Formula  Symmetry  Case  Functional  Remark  Result  experiment
PtNiSi3  P3m1, No. 156  -  DFT-PBEsol  -  cell volume per atom 14.2 Å3/atom  -
Ba3O2Se  P-3m1, No. 164  on the lattice of Sr3O2Se  DFT-r2SCAN  doubtful  calculated bandgap energy 1.38 eV  -
La2ScAlO6  C2/m, No. 12  +3% biaxial strain in the (100) plane, other dimensions held  DFT-HSE06  -  calculated Eg^dir 5.316 eV  -
TaW4Ru3  P4/mmm, No. 123  -  DFT-r2SCAN  -  heat of formation 0.09 eV/atom  -
W3Ag  Cmmm, No. 65  -  revPBE  -  calculated bandgap energy 0.00 eV  -
HfW2TiSi4  Pm, No. 6  -1% biaxial strain in the (001) plane  SevenNet-0 (machine-learned potential)  -  cell volume per atom 15.0 Å3/atom  -
Cu2TlS2  I4/mmm, No. 139  -  DFT-PBEsol  -  heat of formation -0.29 eV/atom  -
MgCd3Zn4O8  Pm, No. 6  +1.5% uniaxial strain along [001]  DFT-PBE  -  hole conductivity effective mass (directional harmonic mean) 0.334 mₑ  -
BaCuBi  P6_3/mmc, No. 194  at 1 GPa  DFT-r2SCAN  -  a-axis lattice constant 4.693 Å; length of lattice vector c 9.497 Å; calculated density 7.514 g/cm³; ⟨dNN⟩ 3.007 Å; average distance from the Cu site to its 3 nearest neighbors 2.710 Å  BaCuBi (P63/mmc) at ambient pressure: a = 4.726, c = 9.438 Å (diffraction)
NiO  -  sheet  DFT (LDA)  -  total magnetic moment per atom 0.39 Bohr magnetons per atom  -
β-Ti  -  -  DFT (LDA)  -  average DOS within approximately ±0.2 eV of the Fermi level 2.125 states/eV per atom; avg. Fermi velocity vF 3.128 10⁵ m/s  -
4H-SiC  P63mc  +2% uniaxial strain along [11-20]  MACE-MPA-0 (machine-learned potential)  -  wavenumber of the lowest-lying optical phonon at the Brillouin zone centre (negative if imaginary) 185.8 cm-1  -
TiO2  P21/c  on the lattice of ZrO2  DFT-PBE  -  electron band mass 1.43 mₑ  unstrained TiO2 (anatase, I41/amd): electron mass 1 m_e (approximate)
Co2Te2O9  Fdd2, No. 43  -  DFT-r2SCAN  -  max. atomic spin moment ms 0.780 Bohr magnetons  -
BN  F-43m, No. 216  +2% biaxial strain in the (001) plane  DFT-r2SCAN  -  cell volume per atom 6.1 Å3/atom  unstrained BN (F-43m): volume 5.91 Å³/atom (diffraction)
MgGeO3  I4/mcm, No. 140  -  rigid-ion Morse (force field)  without LO-TO splitting  highest phonon wavenumber at q = 0 (without LO–TO splitting) 1011 cm-1  MgGeO3 (R-3): highest zone-centre phonon 719 cm⁻¹ (powder, 293 K, Raman spectroscopy)